DFT results

| Formula | Symmetry | System | Theory | Remark | Result | experimental value |
|---|---|---|---|---|---|---|
| antifluorite magnesium germanide | - | (111) face, 18.4 Å thin film | DFT-PBEsol | - | EA 2.98 eV | - |
| Al4As2SbP | R3m, rhombohedral | neutral As-on-Al antisite (AsAl) (next to 1 As and 3 Sb), 32-atom cell, chemical potentials of the pure elements | MACE-MPA-0 (machine-learned potential) | - | formation energy E_f 1.17 eV | - |
| O3-NaRhO2 | - | Mg incorporated on the Na sublattice (MgNa), 25% Mg-doped, under -3% (0001) epitaxial strain | HSE06@PBE | - | calculated maximum gap around the Fermi energy 2.280 eV; calculated electronic gap between occupied and empty levels 2.280 eV; cell spin magnetic moment 1 μB; largest atomic spin magnetic moment 0.759 μB | undoped NaRhO2 (R-3m): band gap 1.8 eV (298 K, UV-vis diffuse reflectance) |
| NaLiCu2TiSe4 | P-42m | - | DFT-r2SCAN | - | atomic volume 23.6 A^3/atom | - |
| Ga2AlSb3 | P3m1, trigonal | (11-20) face, 8.8 Å thin film | PW91 | - | VBM depth below vacuum 4.54 eV | - |
| SrCd2As2 | P-3m1, trigonal | (0001) face, 22.0 Å thin film | DFT-PBE | - | EA 4.06 eV | - |
| HfSiC2 | R3m | - | DFT-PBEsol | - | atomic volume 13.0 A^3/atom | - |
| SiGe | Imm2, orthorhombic | - | LAK | - | calculated maximum gap around the Fermi energy 0.892 eV; calculated electronic gap between occupied and empty levels 0.892 eV | Si0.5Ge0.5 (alloy, amorphous): optical gap 1.43 eV (film, hydrogenated a-Si,Ge:H, about 50 at.% Ge, magnetron sputtered, Tauc plot) |
| ScInN2 | R-3m, rhombohedral | neutral Sc-on-In antisite (ScIn), supercell size: 28 atoms | revPBE | - | calculated maximum gap around the Fermi energy 1.756 eV; calculated electronic gap between occupied and empty levels 1.756 eV | - |
| Ti2SnSi3O12 | P1, triclinic | - | DFT-PBEsol | - | calculated density 2.927 g/cm3; average nearest-neighbor distance 1.682 Å; unit-cell edge length a 5.234 Å; b 5.764 Å; unit-cell parameter c 9.230 Å; avg. distance from Ti to its 4 NNs 1.802 Å | - |
| TaMo | Cmmm, orthorhombic | (100) face, 8.0 Å thin film | DFT-PBE | doubtful: it includes the strain energy of another functional's geometry | surface energy per unit area 3.17 J m⁻² | - |
| Bi3SbSeTe5 | Cm, monoclinic | - | optB88-vdW | doubtful: the gap is so narrow that the bands may be inverted | effective mass of electrons 0.11 m₀ | - |
| IrAuIn4 | R-3m | - | PET-MAD-S 1.6 (machine-learned potential) | without LO-TO splitting | maximum zone-center phonon frequency (no LO-TO splitting) 152 cm⁻¹ | - |
| PbSiO4 | Pmn21, orthorhombic | (100) face, 7.5 Å thin film | DFT (LDA) | - | surface energy per unit area 1.04 J m⁻² | - |
| In2AlPAs2 | P3m1 | neutral As vacancy (next to 1 Al and 3 In), 24-atom cell | DFT-PBE | doubtful: the moment doesn't fit the electron count, so bands are partly filled on this k-mesh | cell spin magnetic moment 0.553 μB; largest atomic spin magnetic moment 0.035 μB | - |
| beta-tin nitride | - | (0001) face, 5.2 Å thin film | DFT-r2SCAN | - | VBM depth below vacuum 5.82 eV | Sn3N4 (Fd-3m): ionisation energy 5.9 eV (film) |
| PdNiGeSi | Pmm2, orthorhombic | Sn incorporated on the Ge sublattice (SnGe), 25% Sn-doped | DFT (LDA) | - | electronic density of states near the Fermi level (within about 0.4 eV) 0.304 states/eV per atom | - |
| NiFe | - | (110)-oriented film, slab thickness ca. 9 Å, Miller indices {100} in the underlying cubic lattice, Ru substitution at the outermost Fe positions | DFT-PBE | doubtful | electronic density of states near the Fermi level (within about 0.2 eV) 1.201 states/eV per atom | - |
| B2NP | P3m1, trigonal | (11-20) face, 8.7 Å thin film | HSE06@PBE | - | calculated min. direct gap 1.769 eV | - |
| TaNbC | P3m1, trigonal | neutral missing C atom (VC), supercell size: 27 atoms | DFT-PBEsol | - | avg. 1NN radial relaxation around the defect (+ outward, − inward) 0.044 Å; maximum change in position of a host atom 0.048 Å | - |
| CoMoGe2 | P21, monoclinic | (100) face, 14.5 Å thin film | DFT-PBE | doubtful: it includes the strain energy of another functional's geometry | surface energy per unit area 1.41 J m⁻² | - |
| GeSb2STe3 | R3m | - | rev-vdW-DF2 | - | unit-cell edge length a 4.184 Å; unit-cell parameter c 40.41 Å; calculated density 5.945 g/cm3; average nearest-neighbor distance 2.917 Å; mean interlayer d-spacing 13.47 Å | - |
| CoNiAl5 | Cm, monoclinic | - | MACE-MPA-0 (machine-learned potential) | - | atomic volume 13.8 A^3/atom | - |
| TaSi2 (tantalum disilicide) | I4/mmm, tetragonal | - | DFT-PBE | - | unit-cell edge length a 3.284 Å; unit-cell parameter c 8.214 Å; calculated density 8.891 g/cm3; average nearest-neighbor distance 2.688 Å; shortest nearest-neighbor distance 2.681 Å | TaSi2 (P6222): density 9.1 g/cm³ (ceramic, 298 K) |